Calculated properties

Calculations on orthorhombic silver gallium sulfide(010) (thickness t = 11.9 Å) with HISS yield a calculated lowest direct bandgap of 3.223 eV. As measured, AgGaS2 (Pna21) has a band gap of 2.7 eV (nanostructure, 295 K, optical absorption).